Experimentally, unstrained Ga2MnS4 (I-4) has a = 5.46 Å (single crystal, X-ray diffraction). Experimentally, unstrained Ga2MnS4 (α, C2/c) has a density of 3.6 g/cm³ (X-ray density). According to HSE06 hybrid DFT, defect chalcopyrite Ga2MnS4 (-1.5% equibiaxial strain in (001)) has a cell parameter a of 5.428 angstrom, a c-axis length of 10.45 angstrom, a mass density of 3.480 g cm⁻³, an average nearest-neighbor distance ⟨dNN⟩ of 2.306 angstrom, a shortest Ga–neighbor distance in the first coordination shell of 2.285 angstrom and a maximum distance from Ga to its first-shell neighbors of 2.287 angstrom.

At the r2SCAN meta-GGA level, Al4NbSc [F-43m, cubic] shows a cell parameter a of 7.374 angstrom, a mass density of 4.071 g cm⁻³ and an average nearest-neighbor distance ⟨dNN⟩ of 2.753 angstrom.

According to r2SCAN meta-GGA, HgSr2Ge [I4/mmm, tetragonal] has a cell parameter a of 5.534 angstrom, a c-axis length of 7.752 angstrom, a mass density of 6.274 g cm⁻³, an average nearest-neighbor distance ⟨dNN⟩ of 3.378 angstrom and an avg. distance from Sr to its 8 NNs of 3.378 angstrom.

At the r2SCAN meta-GGA level, IrHfLiSi [F-43m, cubic] shows a cell parameter a of 6.141 angstrom, a mass density of 11.63 g cm⁻³ and an average nearest-neighbor distance ⟨dNN⟩ of 2.659 angstrom.

Experiment gives CoGe (P213) a = 4.631 Å (B20 (FeSi type), X-ray powder diffraction). Experiment gives CoGe (Ni3Sn4 type, C2/m) a density of 8.24 g/cm³ (pycnometric). At the r2SCAN meta-GGA level, B20 CoGe [P213, cubic] shows a cell parameter a of 4.580 angstrom, a mass density of 9.097 g cm⁻³ and an average nearest-neighbor distance ⟨dNN⟩ of 2.354 angstrom.

At the r2SCAN meta-GGA level, SnPdRh2 [I4/mmm, tetragonal] shows a cell parameter a of 4.108 angstrom, a c-axis length of 7.306 angstrom, a mass density of 11.61 g cm⁻³ and an average nearest-neighbor distance ⟨dNN⟩ of 2.749 angstrom.

According to r2SCAN meta-GGA, Cu5Mg [P-62m, hexagonal] has a cell parameter a of 4.538 angstrom, a c-axis length of 4.198 angstrom, a mass density of 7.588 g cm⁻³ and an average nearest-neighbor distance ⟨dNN⟩ of 2.547 angstrom.

According to r2SCAN meta-GGA, In7P3Bi2Sb2 [R3m] has a cell parameter a of 4.471 angstrom, a c-axis length of 77.22 angstrom, a mass density of 5.807 g cm⁻³ and an average nearest-neighbor distance ⟨dNN⟩ of 2.687 angstrom.

According to r2SCAN meta-GGA, Ba4SeTe3 [Pmmm] (at 1.5 GPa) has a cell parameter a of 4.844 angstrom, a lattice parameter b of 6.877 angstrom, a c-axis length of 9.722 angstrom, a mass density of 5.184 g cm⁻³, an average nearest-neighbor distance ⟨dNN⟩ of 3.396 angstrom and a shortest Ba–neighbor distance in the first coordination shell of 3.344 angstrom.

According to HSE06 hybrid DFT, BSi2As [I-42d, tetragonal] (-1.5% equibiaxial strain in (001)) has a cell parameter a of 4.995 angstrom, a c-axis length of 10.12 angstrom, a mass density of 3.733 g cm⁻³, an average nearest-neighbor distance ⟨dNN⟩ of 2.098 angstrom, a shortest As–neighbor distance in the first coordination shell of 2.366 angstrom and a maximum distance from As to its first-shell neighbors of 2.366 angstrom.

According to r2SCAN meta-GGA, Hg3SSe2 [Cc, monoclinic] has a cell parameter a of 7.465 angstrom, a lattice parameter b of 12.94 angstrom, a c-axis length of 7.462 angstrom, a mass density of 7.736 g cm⁻³, an average nearest-neighbor distance ⟨dNN⟩ of 2.604 angstrom and an angle β between the conventional lattice vectors a and c of 109.4 deg.

According to r2SCAN meta-GGA, Cr3V2 [I4/mmm, tetragonal] (-0.5% equibiaxial strain in (110)) has a cell parameter a of 2.879 angstrom, a c-axis length of 14.38 angstrom, a mass density of 7.183 g cm⁻³, an average nearest-neighbor distance ⟨dNN⟩ of 2.459 angstrom, a shortest Cr–neighbor distance in the first coordination shell of 2.429 angstrom and a maximum distance from Cr to its first-shell neighbors of 2.534 angstrom.

At the r2SCAN meta-GGA level, ordered Sn0.4Si0.6 [Imm2, orthorhombic] (P = 4.5 GPa) shows a cell parameter a of 4.058 angstrom, a lattice parameter b of 4.099 angstrom, a c-axis length of 29.02 angstrom, a mass density of 4.427 g cm⁻³, an average nearest-neighbor distance ⟨dNN⟩ of 2.468 angstrom and a shortest Si–neighbor distance in the first coordination shell of 2.375 angstrom.

Measurements on PtS (P42/mmc) find a = 3.47, c = 6.11 Å (X-ray powder diffraction) and a density of 10.25 g/cm³ (tetragonal, 298 K). According to r2SCAN meta-GGA, PtS [P42/mmc] has a cell parameter a of 3.496 angstrom, a c-axis length of 6.111 angstrom, a mass density of 10.10 g cm⁻³, an average nearest-neighbor distance ⟨dNN⟩ of 2.322 angstrom and an avg. distance from Pt to its 4 NNs of 2.322 angstrom.

Experimentally, unstrained Ba2HfS4 (I4/mmm) has a = 4.834, c = 15.842 Å (powder X-ray diffraction). According to r2SCAN meta-GGA, Ba2HfS4 [I4/mmm] (-2.25% biaxial strain in the (001) plane) has a cell parameter a of 4.835 angstrom, a c-axis length of 16.00 angstrom, a mass density of 5.162 g cm⁻³, an average nearest-neighbor distance ⟨dNN⟩ of 2.665 angstrom, a shortest Ba–neighbor distance in the first coordination shell of 3.111 angstrom and a maximum distance from Ba to its first-shell neighbors of 3.432 angstrom.

According to r2SCAN meta-GGA, SnTaBa2O6 [P4/mmm, tetragonal] has a cell parameter a of 4.153 angstrom, a c-axis length of 8.418 angstrom, a mass density of 7.668 g cm⁻³, an average nearest-neighbor distance ⟨dNN⟩ of 2.212 angstrom, a shortest Sn–neighbor distance in the first coordination shell of 2.076 angstrom and a maximum distance from Sn to its first-shell neighbors of 2.252 angstrom.

According to HSE06 hybrid DFT, AlGaCdSSe3 [P1, triclinic] (-1% equibiaxial strain in (001)) has a cell parameter a of 5.695 angstrom, a lattice parameter b of 5.742 angstrom, a c-axis length of 6.720 angstrom, a mass density of 4.489 g cm⁻³, an average nearest-neighbor distance ⟨dNN⟩ of 2.369 angstrom and a shortest Cd–neighbor distance in the first coordination shell of 2.555 angstrom.

At the r2SCAN+D3(BJ) level, BiSbTe5 [Cm, monoclinic] (-1% uniaxial deformation along [010]) shows a cell parameter a of 15.34 angstrom, a lattice parameter b of 4.157 angstrom, a c-axis length of 9.217 angstrom, a mass density of 6.121 g cm⁻³, an average nearest-neighbor distance ⟨dNN⟩ of 2.929 angstrom and a shortest Sb–neighbor distance in the first coordination shell of 2.865 angstrom.

According to r2SCAN meta-GGA, V2Ta3CN4 [P-6m2, hexagonal] has a cell parameter a of 2.892 angstrom, a c-axis length of 13.91 angstrom, a mass density of 11.75 g cm⁻³ and an average nearest-neighbor distance ⟨dNN⟩ of 2.162 angstrom.

According to r2SCAN meta-GGA, NiFeP [P-62m, hexagonal] has a cell parameter a of 5.801 angstrom, a c-axis length of 3.426 angstrom, a mass density of 7.261 g cm⁻³ and an average nearest-neighbor distance ⟨dNN⟩ of 2.258 angstrom.

In experiments on unstrained Pt3Ti (L1_2, Pm-3m), a = 3.898 Å (298 K). At the r2SCAN meta-GGA level, L12 Pt3Ti [Pm-3m, cubic] (-2% uniaxial deformation along [111]) shows a cell parameter a of 3.910 angstrom, a mass density of 17.60 g cm⁻³, an average nearest-neighbor distance ⟨dNN⟩ of 2.741 angstrom, a shortest Ti–neighbor distance in the first coordination shell of 2.741 angstrom, a maximum distance from Ti to its first-shell neighbors of 2.788 angstrom and a mean ε_trans of 0.563 %.

According to r2SCAN meta-GGA, Co2Fe7 [P-31m] has a cell parameter a of 4.176 angstrom, a c-axis length of 5.909 angstrom, a mass density of 9.468 g cm⁻³ and an average nearest-neighbor distance ⟨dNN⟩ of 2.390 angstrom.

At the r2SCAN meta-GGA level, CrY2N [C2/m, monoclinic] shows a cell parameter a of 5.981 angstrom, a lattice parameter b of 3.453 angstrom, a c-axis length of 8.182 angstrom, a mass density of 4.941 g cm⁻³, an average nearest-neighbor distance ⟨dNN⟩ of 2.632 angstrom and an avg. distance from Cr to its 12 NNs of 3.366 angstrom.

According to r2SCAN meta-GGA, ordered InAs0.8Sb0.2 [I-4m2, tetragonal] (+2.4% uniaxial deformation along [001]) has a cell parameter a of 4.354 angstrom, a c-axis length of 31.66 angstrom, a mass density of 5.508 g cm⁻³, an average nearest-neighbor distance ⟨dNN⟩ of 2.679 angstrom, a shortest Sb–neighbor distance in the first coordination shell of 2.800 angstrom and a maximum distance from Sb to its first-shell neighbors of 2.800 angstrom.

According to r2SCAN+D3(BJ), ordered W0.75Mo0.25S0.75Se1.25 [P3m1, trigonal] (-1% equibiaxial strain in (0001)) has a cell parameter a of 3.214 angstrom, a c-axis length of 25.74 angstrom, a mass density of 8.207 g cm⁻³, an average nearest-neighbor distance ⟨dNN⟩ of 2.460 angstrom, a shortest Se–neighbor distance in the first coordination shell of 2.507 angstrom and a maximum distance from Se to its first-shell neighbors of 2.519 angstrom.

According to r2SCAN meta-GGA, ZnCu3 [I4/mmm, tetragonal] has a cell parameter a of 3.633 angstrom, a c-axis length of 7.218 angstrom, a mass density of 8.924 g cm⁻³ and an average nearest-neighbor distance ⟨dNN⟩ of 2.561 angstrom.

At the HSE06 hybrid DFT level, BaTiN2 [I-42d] shows a cell parameter a of 5.756 angstrom, a c-axis length of 8.156 angstrom, a mass density of 5.241 g cm⁻³ and an average nearest-neighbor distance ⟨dNN⟩ of 2.128 angstrom.

At the HSE06+D3 level, HOF [P212121, orthorhombic] (P = 3 GPa) shows a cell parameter a of 3.907 angstrom, a lattice parameter b of 4.703 angstrom, a c-axis length of 5.577 angstrom, a mass density of 2.334 g cm⁻³, an average nearest-neighbor distance ⟨dNN⟩ of 1.134 angstrom and a shortest O–neighbor distance in the first coordination shell of 0.993 angstrom.

At the r2SCAN meta-GGA level, SrLi2Br4 [C2/m, monoclinic] shows a cell parameter a of 13.93 angstrom, a lattice parameter b of 4.506 angstrom, a c-axis length of 7.116 angstrom, a mass density of 3.218 g cm⁻³, an average nearest-neighbor distance ⟨dNN⟩ of 2.591 angstrom and an angle β between the conventional lattice vectors a and c of 103.4 deg.

When NaBr (Fm-3m) is measured, a = 5.973 Å (299 K, X-ray diffraction) and the density is 3.2 g/cm³ (single crystal, 293 K). At the DFT (PBEsol) level, rock-salt NaBr shows a cell parameter a of 5.931 angstrom, a mass density of 3.276 g cm⁻³, an average nearest-neighbor distance ⟨dNN⟩ of 2.965 angstrom and an avg. distance from Na to its 6 NNs of 2.965 angstrom.

Experimentally, unstrained Ni2ZrSi2 (I4/mmm) has a = 3.75, c = 9.68 Å (diffraction). At the r2SCAN meta-GGA level, Ni2ZrSi2 [I4/mmm, tetragonal] (-0.75% equibiaxial strain in (110)) shows a cell parameter a of 3.749 angstrom, a c-axis length of 9.569 angstrom, a mass density of 6.539 g cm⁻³, an average nearest-neighbor distance ⟨dNN⟩ of 2.371 angstrom, a shortest Ni–neighbor distance in the first coordination shell of 2.245 angstrom and a maximum distance from Ni to its first-shell neighbors of 2.245 angstrom.

At the r2SCAN meta-GGA level, InZr4GeN2 [P-6m2, hexagonal] shows a cell parameter a of 3.298 angstrom, a c-axis length of 14.16 angstrom, a mass density of 7.225 g cm⁻³ and an average nearest-neighbor distance ⟨dNN⟩ of 2.451 angstrom.